Crystal	Space group	Case	Functional	Remark	Result	lab value
GeSe	R-3m	+1.2% shear strain between [1-100] and [11-20]	r²SCAN	doubtful: the gap is so narrow that the bands may be crossed or inverted	calculated band gap 0.05 eV	unstrained GeSe (Pnma): band gap 1.0 eV (single crystal, optical absorption)
zincblende CdO	-	-	PET-OMat-S (machine-learned potential)	-	mean lattice thermal conductivity at 300 K 20.76 W/(m K); mean lattice thermal conductivity at 300 K with a single isotope of each element 21.79 W/(m K)	-
YWN3	Pmc21	-	PBEsol	-	static dielectric constant 24.9	-
HfZrTiN3	P63mc	-	r²SCAN	-	resistivity from phonons at 300 K (in the basal plane) 48.80 μΩ cm; resistivity from phonons at 300 K (along c) 11.87 μΩ cm; electron-phonon coupling constant λ 0.459; electrons' mean free path at 300 K 6.214 nm	-
Ti2NiAl8	P4/mmm	-	EAM (force field)	-	elastic constant C44 22.39 GPa; Poisson's ratio (Hill average) 0.366; longitudinal speed of sound in a polycrystal 5.296 km/s; transverse speed of sound in a polycrystal 2.435 km/s; elastic Debye temperature 316.4 K	-
LaLu3Se4F4	Imm2	-	rev-vdW-DF2	doubtful	hole mass (harmonic mean over directions) 0.658 m_e	-
Pd2AgZn	P4/mmm	-	HSE06	doubtful	mean Fermi velocity 11.61 10⁵ m/s	-
HgSbO2I	P21/m	-	HSE06	doubtful: it relaxed to a cell whose proportions differ from the given one's by over 8%; without LO-TO splitting	highest zone-center phonon frequency 618 cm-1	-
PbCdSTe	P3m1	-	r²SCAN	-	density 5.806 g/cm³; mean distance to the nearest neighbour 2.773 Å; lattice constant a 4.265 Å; lattice constant c 8.703 Å; mean distance from the Pb site to its 4 nearest neighbours 3.096 Å	-
SrPb5Se6	C2/m	at 1.5 GPa	PET-OMAD-S (machine-learned potential)	-	volume 27.9 Å³/atom	-
Ba2HfS2Se2	I4/mmm	-	r²SCAN	doubtful	hole mass (harmonic mean over directions) 0.844 m_e	-
CsLuRuH6	F-43m	-	HSEsol+SOC	-	calculated smallest direct gap 2.958 eV	-
Ti2Rh6B	Fm-3m	-	r²SCAN	-	electron-phonon coupling constant λ 0.313; electrons' mean free path at 300 K 7.135 nm	-
Al6P2AsSb3	P3m1	-3% biaxial strain in the (11-20) plane	HSE06	-	volume 24.1 Å³/atom	-
γ-N	-	at 3 GPa	r²SCAN+D3(BJ)	doubtful: two programs disagree under rVV10	volume 15.1 Å³/atom	-
Zr3VP4	P3m1	-	PET-OMat-S (machine-learned potential)	-	lowest optical phonon at the zone centre (negative if imaginary) 108.7 cm⁻¹	-
Ba5CaSi2O2	Imm2	-	r²SCAN	doubtful: the cell and its end members may not have kept one structure	energy of mixing from Ca3SiO and Ba3SiO in the Imma structure 37.29 meV/atom	-
MoPt2	I4/mmm	-	r²SCAN	-	density 17.39 g/cm³; mean distance to the nearest neighbour 2.738 Å; lattice constant a 3.353 Å; lattice constant c 8.256 Å; mean distance from the Mo site to its 10 nearest neighbours 2.742 Å	-
Rh5Cd	P4/mmm	+1.2% uniaxial strain along [110]	PET-OMAD-S (machine-learned potential)	-	lowest optical phonon at the zone centre (negative if imaginary) 80.80 cm⁻¹	-
CaCd2Zn2Te5	R3m	+0.75% uniaxial strain along [0001]	r²SCAN+rVV10	-	calculated band gap 1.15 eV	-
Ca2S5O	C2	-	r²SCAN	-	density 2.465 g/cm³; mean distance to the nearest neighbour 2.137 Å; lattice constant a 7.508 Å; lattice constant b 6.611 Å; lattice constant c 6.963 Å; β of the conventional cell 91.04 °	-
rocksalt YSe	Fm-3m	-	r²SCAN+SOC	-	density of states within about 0.4 eV of the Fermi level 0.466 states/eV per atom	-
HfNbC2	R-3m	-	r²SCAN	-	resistivity times mean free path, ρλ (in the basal plane) 11.03 10⁻¹⁶ Ω m²; resistivity times mean free path, ρλ (along c) 10.15 10⁻¹⁶ Ω m²	-
Au3In	Pmmn	at 6 GPa	rMS-RPBEl	-	volume 17.4 Å³/atom	Au3In (Pmmn) at ambient pressure: volume 17.98 Å³/atom (diffraction)